{"formula": "Ta3NbC3Si", "sg": "No. 71", "xc": "r2SCAN", "volume [Å^3/atom]": 12.6}
{"formula": "rhombohedral double perovskite Ba2BiTaO6", "xc": "SevenNet-l3i5 (machine-learned potential)", "volume [Å^3/atom]": 16.2}
{"formula": "2H-CuAlO2", "xc": "PBEsol", "volume [Å^3/atom]": 9.9, "experiment": "volume = 9.99 Å³/atom (diffraction)"}
{"formula": "Nb2O5", "sg": "Cmmm", "case": "-1.2% uniaxial strain along [100]", "xc": "PBE", "volume [Å^3/atom]": 14.0, "experiment": "unstrained Nb2O5 (C2/c): volume = 11.91 Å³/atom (diffraction)"}
{"formula": "AlBN2", "sg": "No. 160", "case": "+2% (0001) biaxial strain", "xc": "PBE", "volume [Å^3/atom]": 8.6}
{"formula": "MgZn3S4", "sg": "Pm-3m", "xc": "PBEsol", "volume [Å^3/atom]": 16.2}
{"formula": "NaAsF6", "sg": "No. 225", "xc": "LDA", "volume [Å^3/atom]": 15.3}
{"formula": "NbMoSn2S8", "sg": "No. 25", "case": "+2.25% (010) biaxial strain", "xc": "PBE+D3(BJ)", "volume [Å^3/atom]": 21.1}
{"formula": "MgZn7O8", "sg": "P3m1", "case": "-3% biaxial strain in the (0001) plane", "xc": "rigid-ion Morse (force field)", "volume [Å^3/atom]": 11.4}
{"formula": "CsCuI3", "sg": "No. 194", "xc": "PBEsol", "volume [Å^3/atom]": 35.0}
{"formula": "Nb6NiZn", "sg": "Pm-3", "xc": "PBEsol", "volume [Å^3/atom]": 16.2}
{"formula": "Ba2SbTaO6", "sg": "P4/mmm", "xc": "r2SCAN", "volume [Å^3/atom]": 15.1}
{"formula": "NbCo6Ge6", "sg": "No. 191", "xc": "PBEsol", "volume [Å^3/atom]": 12.6}
{"formula": "Sr2TiCrO6", "sg": "No. 123", "xc": "PBEsol", "volume [Å^3/atom]": 11.4}
{"formula": "15R-ZnS", "xc": "r2SCAN", "volume [Å^3/atom]": 19.6, "experiment": "volume = 19.85 Å³/atom (15-layer polytype, diffraction)"}
{"formula": "ordered AlAs0.25P0.75", "sg": "No. 215", "xc": "LDA", "volume [Å^3/atom]": 20.6}